Calculated properties

crystal	symmetry	functional	result	lab value
BaLuCuFeO₅	P4mm	r2SCAN+U	highest mode slope 3.5 cm-1/GPa; highest mode Gruneisen parameter 0.55; bulk modulus 99 GPa	-
Ti₂In₂N	R-3m	r2SCAN	highest mode slope 5.7 cm-1/GPa; highest mode Gruneisen parameter 1.12; bulk modulus 110 GPa	-
L12 Pt₃In	-	r2SCAN	highest mode slope 2.3 cm-1/GPa; highest mode Gruneisen parameter 2.72; least Gruneisen parameter of modes from 50 cm-1 2.72; bulk modulus 219 GPa	-
CsCl-type ScCo	-	r2SCAN	highest mode slope 3.2 cm-1/GPa; highest mode Gruneisen parameter 1.41; least Gruneisen parameter of modes from 50 cm-1 1.41; bulk modulus 101 GPa	-
Fe₆AlGe	P4/mmm	r2SCAN	highest mode slope 3.5 cm-1/GPa; highest mode Gruneisen parameter 1.55; least Gruneisen parameter of modes from 50 cm-1 1.3; bulk modulus 158 GPa	-
Ta3S4	P63/m	r2SCAN	highest mode slope 3.7 cm-1/GPa; highest mode Gruneisen parameter 0.90; least Gruneisen parameter of modes from 50 cm-1 0.3; bulk modulus 95 GPa	-
Au₃SnP₇	P2₁/m	r2SCAN	highest mode slope 5.1 cm-1/GPa; highest mode Gruneisen parameter 1.04; least Gruneisen parameter of modes from 50 cm-1 -0.1; bulk modulus 94 GPa	-
Ag2HgSnSe2S2	C2	r2SCAN+rVV10	highest mode slope 10.5 cm-1/GPa; highest mode Gruneisen parameter 1.30; least Gruneisen parameter of modes from 50 cm-1 -0.7; bulk modulus 41 GPa	-
CaRuO₃	Cmcm	r2SCAN	highest mode slope 5.4 cm-1/GPa; highest mode Gruneisen parameter 1.28; least Gruneisen parameter of modes from 50 cm-1 0.7; bulk modulus 173 GPa	-
Li₄Ta₃NbO₁₂	R3	r2SCAN	highest mode slope 3.1 cm-1/GPa; highest mode Gruneisen parameter 0.44; least Gruneisen parameter of modes from 50 cm-1 0.35; bulk modulus 128 GPa	-
Ca₂ZnSi₂O₇	P-42₁m	r2SCAN	highest mode slope 7.1 cm-1/GPa; highest mode Gruneisen parameter 0.69; least Gruneisen parameter of modes from 50 cm-1 0.28; bulk modulus 100 GPa	-
2H-AgAlO₂	-	r2SCAN	highest mode slope 4.8 cm-1/GPa; highest mode Gruneisen parameter 1.03; least Gruneisen parameter of modes from 50 cm-1 -1.2; bulk modulus 172 GPa	-
Fe₅B₂P	I4/mcm	r2SCAN	highest mode slope 1.9 cm-1/GPa; highest mode Gruneisen parameter 0.57; least Gruneisen parameter of modes from 50 cm-1 0.48; bulk modulus 205 GPa	-
NaMgH3	Pnma	r2SCAN	highest mode slope 31.3 cm-1/GPa; highest mode Gruneisen parameter 0.85; least Gruneisen parameter of modes from 50 cm-1 0.39; bulk modulus 41 GPa	-
Sc₃O	P6₃22	r2SCAN	highest mode slope 7.6 cm-1/GPa; highest mode Gruneisen parameter 1.91; least Gruneisen parameter of modes from 50 cm-1 0.67; bulk modulus 91 GPa	-
Bi₂CuO₄	P4/ncc	r2SCAN	highest mode slope 2.5 cm-1/GPa; highest mode Gruneisen parameter 0.26; least Gruneisen parameter of modes from 50 cm-1 -0.18; bulk modulus 62 GPa	-
MnCr₂O₄	Fd-3m	r2SCAN+U	highest mode slope 4.3 cm-1/GPa; highest mode Gruneisen parameter 1.18; least Gruneisen parameter of modes from 50 cm-1 -0.59; bulk modulus 187 GPa	bulk modulus 212 GPa (powder, 300 K, synchrotron XRD in helium-loaded diamond-anvil cell)
TmPdSn	P-62m	r2SCAN	highest mode slope 3.6 cm-1/GPa; highest mode Gruneisen parameter 2.04; least Gruneisen parameter of modes from 50 cm-1 1.5; bulk modulus 107 GPa	-
AgCu2F6	C2/m	r2SCAN	highest mode slope 4.7 cm-1/GPa; highest mode Gruneisen parameter 0.62; least Gruneisen parameter of modes from 50 cm-1 -1.0; bulk modulus 62 GPa	-
4H(a)-TaSe₂	-	r2SCAN+rVV10	highest mode slope 3.4 cm-1/GPa; highest mode Gruneisen parameter 0.46; least Gruneisen parameter of modes from 50 cm-1 0.14; bulk modulus 36 GPa	TaSe2 (phase not stated): bulk modulus 44 GPa
LaMnSbO6	P312	r2SCAN+U	highest mode slope 4.8 cm-1/GPa; highest mode Gruneisen parameter 1.01; least Gruneisen parameter of modes from 50 cm-1 -1.0; bulk modulus 147 GPa	-
MgZnTi₂O₆	R3	r2SCAN	highest mode slope 3.7 cm-1/GPa; highest mode Gruneisen parameter 0.96; least Gruneisen parameter of modes from 50 cm-1 0.85; bulk modulus 183 GPa	-
Zn₂TeSe	P-4m2	r2SCAN+rVV10	highest mode slope 7.4 cm-1/GPa; highest mode Gruneisen parameter 2.24; least Gruneisen parameter of modes from 50 cm-1 -1.4; bulk modulus 59 GPa	-
full-Heusler Ni₂ZrGa	-	r2SCAN	highest mode slope 2.4 cm-1/GPa; highest mode Gruneisen parameter 1.78; least Gruneisen parameter of modes from 50 cm-1 1.78; bulk modulus 168 GPa	-